Simulation summary

| Compound | Space group | Case | Method | Remark | V/N [Å³/atom] | experimental value |
|---|---|---|---|---|---|---|
| Cu<sub>3</sub>AsS<sub>4</sub> | P-43m | -2% strain applied along the [110] axis | OFR2 | - | 17.9 | unstrained Cu3AsS4 (Pmn21): volume = 18.27 Å³/atom (diffraction) |
| PbMg<sub>2</sub>H<sub>6</sub> | P4/mmm | - | vdW-DF-C09 | - | 12.9 | - |
| Na<sub>2</sub>MoOF<sub>5</sub> | I4mm | - | WC | - | 14.9 | - |
| ScNi<sub>2</sub>Si<sub>2</sub> | I4/mmm | - | r²SCAN | - | 13.7 | - |
| BeAg2GeS4 | I-42m | - | HSE | - | 19.8 | - |
| In<sub>4</sub>Al<sub>4</sub>NAs<sub>7</sub> | R3m | - | N12 | - | 23.3 | - |
| CsScS<sub>2</sub> | R-3m | - | GGA-PBEsol | - | 24.9 | - |
| Ir<sub>2</sub>Rh<sub>2</sub>Cu | Cm | pressure: 5 GPa | GGA-PBEsol | - | 13.1 | - |
| Mg2Pb3S5 | R-3m | +1% uniaxial strain along [1-100] | DFT-LDA | - | 21.8 | - |
| Hg<sub>3</sub>ZnSe<sub>2</sub>Te<sub>2</sub> | R3m | - | optPBE-vdW | - | 32.4 | - |
| PrIrSi | P4/nmm | - | PET-OMat-S (machine-learned potential) | - | 21.0 | - |
| InAgZn | P-6m2 | - | PET-MAD-S 1.6 (machine-learned potential) | - | 18.8 | - |
| Pd3O4 | Cmmm | - | SevenNet-0 (machine-learned potential) | doubtful: it relaxed to a cell whose proportions differ from the given one's by over 8% | 12.1 | - |
| InGa<sub>2</sub>AlP<sub>4</sub> | P-42m | (001) in-plane biaxial strain of -0.5% | GFN1-xTB (tight binding) | - | 22.7 | - |
| hexagonal close-packed Ru | - | - | HSE | - | 13.2 | volume = 13.57 Å³/atom (diffraction) |
| Cu2Si | Immm | - | HSE | - | 12.3 | - |
| MgHf<sub>4</sub>InN<sub>2</sub> | P-6m2 | - | PET-MAD-S 1.6 (machine-learned potential) | - | 17.0 | - |
| Pb<sub>3</sub>Sn<sub>3</sub>Se<sub>2</sub>Te<sub>4</sub> | C2/m | - | HISS | - | 31.7 | - |
| Ti<sub>4</sub>HfC<sub>4</sub> | I4/m | - | r2SCAN+SOC | - | 11.8 | - |
| NbPd<sub>2</sub> | I4/mmm | - | HSEsol | - | 15.4 | - |
| Ga<sub>3</sub>AlN<sub>4</sub> | P-43m | (001) in-plane biaxial strain of +2.4% | MS-B86bl | - | 11.5 | - |
| MgScAg<sub>4</sub> | F-43m | - | r2SCAN+D3(BJ)-ATM+SOC | - | 19.0 | - |
| Pb<sub>3</sub>HgS<sub>2</sub>Te<sub>2</sub> | P3m1 | - | DFT-LDA | - | 34.0 | - |
| A15 Ta3Si | Pm-3n | - | TM | - | 16.4 | - |
| Ti<sub>3</sub>InN<sub>2</sub> | P6<sub>3</sub>/mmc | - | SevenNet-l3i5 (machine-learned potential) | - | 12.8 | - |
| PSF3 | Pmn21 | at 0.5 GPa | rVV10 | doubtful: two programs disagree under rVV10 | 17.5 | - |
| Pt<sub>5</sub>GaP | P4/mmm | -1.5% strain applied along the [110] axis | rev-vdW-DF2 | - | 15.2 | - |
| ZnAl<sub>2</sub>SeS<sub>3</sub> | Cm | - | SevenNet-0 (machine-learned potential) | - | 22.1 | - |
| LaRh<sub>2</sub>Zn<sub>3</sub> | P6/mmm | +2% strain applied along the [1-100] axis | r²SCAN | - | 17.6 | - |
| Zr<sub>3</sub>WSi<sub>2</sub> | Fmm2 | - | r2SCAN+SOC | - | 17.8 | - |
| GaInNAs | Pmn21 | -3% biaxial strain in the (001) plane | optB88-vdW | - | 18.8 | - |
| LaAlSi<sub>2</sub> | P-3m1 | - | GGA-PBEsol | - | 21.1 | volume = 21.80 Å³/atom (diffraction) |